Formula & Space group & System & Theory & Remark & Result & experiment \\
\hline
orthorhombic Ba1 Cl2 O6 & Fdd2 & sulfur replacing oxygen (site 2 of 3), 1 out of 24 & DFT-PBEsol & doubtful: the cell isn't fully relaxed & calculated largest gap near E$_{F}$ 3.203 eV; calculated E$_{gap}$ (HOMO-LUMO) 3.203 eV & - \\
rhombohedral O4 Sc2 Zn1 & R3m & aluminum replacing scandium (4-fold site), 1 out of 8 & DFT-HSE06 & - & calculated largest gap near E$_{F}$ 4.950 eV; calculated E$_{gap}$ (HOMO-LUMO) 4.950 eV & - \\
CsMgH3 & R-3m & O substituting for H (site 1 of 2), 11.1% O & vdW-DF-C09 & - & calculated largest gap near E$_{F}$ 3.258 eV; calculated E$_{gap}$ (HOMO-LUMO) 0.000 eV & - \\
monoclinic Al6 As1 N2 P3 & Cm & neutral lithium at an interstitial site, cell size N$_{atoms}$ = 36 & DFT-PBEsol & - & calculated largest gap near E$_{F}$ 0.494 eV; calculated E$_{gap}$ (HOMO-LUMO) 0.000 eV & - \\
cubic In$_{2}$O$_{3}$ & - & iron replacing indium (site 1 of 2), 1 out of 16 & GW (G0W0 from HSE06) & - & calculated largest gap near E$_{F}$ 2.383 eV; calculated E$_{gap}$ (HOMO-LUMO) 2.383 eV & undoped In2O3 (cubic, Ia-3): band gap 2.8 eV (direct) \\
chalcopyrite-type CuPN$_{2}$ & - & boron replacing phosphorus, 1 out of 8 & DFT-HSE06 & - & calculated largest gap near E$_{F}$ 2.271 eV; calculated E$_{gap}$ (HOMO-LUMO) 0.687 eV; net magnetic moment of the simulation cell (spin only) 2 Bohr magnetons; highest spin moment of any atom 0.504 Bohr magnetons & - \\
Ga2SeS & R-3m & N substituting for S, 1 in 8 & HSE06+D3(BJ) & - & calculated largest gap near E$_{F}$ 1.361 eV; calculated E$_{gap}$ (HOMO-LUMO) 0.000 eV & - \\
ferroelectric orthorhombic ZrO$_{2}$ & - & rhenium replacing zirconium, 1 out of 8 & vdW-DF-cx & doubtful & calculated largest gap near E$_{F}$ 1.677 eV & undoped ZrO2 (phase not stated): band gap 5.8 eV (indirect) \\
tetragonal F2 Mn2 O1 Se2 Sr2 & I4/mmm & phosphorus replacing selenium, 1 out of 8 & r²SCAN+rVV10 & - & calculated largest gap near E$_{F}$ 1.046 eV; calculated E$_{gap}$ (HOMO-LUMO) 0.000 eV & - \\
monoclinic ordered GeS$_{0.125}$Se$_{0.25}$Te$_{0.625}$ & Pm & tin replacing germanium (site 8 of 8), 1 out of 16 & DFT-HSE06 & - & calculated largest gap near E$_{F}$ 0.536 eV; calculated E$_{gap}$ (HOMO-LUMO) 0.536 eV & - \\
orthorhombic ordered PbSe$_{0.75}$Te$_{0.25}$ & Cmmm & neutral selenium vacancy (site 2 of 2), cell size N$_{atoms}$ = 32 & LC-ωPBE & - & calculated largest gap near E$_{F}$ 3.563 eV; calculated E$_{gap}$ (HOMO-LUMO) 3.563 eV & - \\
monoclinic Bi1 Cs1 O2 & C2/c & - & DFT-HSE06 & - & calculated largest gap near E$_{F}$ 3.429 eV; calculated E$_{gap}$ (HOMO-LUMO) 3.429 eV & - \\
AgGaTe2 & I-42d & Al substituting for Ag, 10% Al & OFR2 & - & calculated largest gap near E$_{F}$ 0.289 eV; calculated E$_{gap}$ (HOMO-LUMO) 0.000 eV & undoped AgGaTe2 (chalcopyrite, I-42d): band gap 1.32 eV (298 K, direct) \\
triclinic ordered SrHf$_{0.75}$Zr$_{0.25}$O$_{3}$ & P$\bar{1}$ & - & DFT-r2SCAN & - & calculated largest gap near E$_{F}$ 4.612 eV; calculated E$_{gap}$ (HOMO-LUMO) 4.612 eV & - \\
ilmenite NiTiO$_{3}$ & R$\bar{3}$ & - & DFT-HSE06 & - & calculated largest gap near E$_{F}$ 3.914 eV; calculated E$_{gap}$ (HOMO-LUMO) 3.914 eV; highest spin moment of any atom 1.713 Bohr magnetons & ordered moment 2.25 μB (ilmenite, for Ni) \\
zircon-type LuVO4 & I41/amd & Ir substituting for V, 1 in 6 & DD-RSH-CAM & doubtful & calculated largest gap near E$_{F}$ 3.618 eV & LuVO4 (I41/amd): optical gap 3.76 eV (at an unstated temperature, by optical absorption, on a single crystal) \\
In6Ga2Te3Se5 & P3m1 & - & HSE06+D3(BJ) & - & calculated largest gap near E$_{F}$ 0.454 eV; calculated E$_{gap}$ (HOMO-LUMO) 0.454 eV & - \\
KICl2 & P63/mmc & - & DFT-HSE06 & - & calculated largest gap near E$_{F}$ 3.197 eV; calculated E$_{gap}$ (HOMO-LUMO) 3.197 eV & - \\
LiNbO3-type ZnSnO3 & R3c & Cd substituting for Zn, 1 in 8 & B3LYP & - & calculated largest gap near E$_{F}$ 3.266 eV; calculated E$_{gap}$ (HOMO-LUMO) 3.266 eV & undoped ZnSnO3 (R3c): band gap 3.4 eV \\
Ca2MoO5 & C2 & Sr substituting for Ca, 1 in 8 & DFT-HSE06 & - & calculated largest gap near E$_{F}$ 4.485 eV; calculated E$_{gap}$ (HOMO-LUMO) 4.485 eV & - \\
monoclinic Al1 As5 Ga5 Sb1 & Pm & zinc replacing aluminum, 1 out of 4 & DFT-HSE06 & - & calculated largest gap near E$_{F}$ 0.907 eV; calculated E$_{gap}$ (HOMO-LUMO) 0.000 eV & - \\
beta-Lu$_{2}$Si$_{2}$O$_{7}$ & - & cadmium replacing lutetium, 1 out of 6 & DD-r²SCANH & - & calculated largest gap near E$_{F}$ 6.009 eV; calculated E$_{gap}$ (HOMO-LUMO) 1.322 eV; net magnetic moment of the simulation cell (spin only) 1 Bohr magnetons; highest spin moment of any atom 0.323 Bohr magnetons & undoped Lu2Si2O7 (C2/m): optical gap 7.15 eV (10 K, exciton peak in synchrotron VUV luminescence excitation) \\
orthorhombic Al2 Ba1 S2 Se2 & Cccm & oxygen replacing sulfur, 1 out of 8 & DD-r²SCANH & - & calculated largest gap near E$_{F}$ 5.050 eV; calculated E$_{gap}$ (HOMO-LUMO) 5.050 eV & - \\
monoclinic As1 Ga1 In2 P2 & Pm & - & DFT-HSE06 & - & calculated largest gap near E$_{F}$ 1.152 eV; calculated E$_{gap}$ (HOMO-LUMO) 1.152 eV & - \\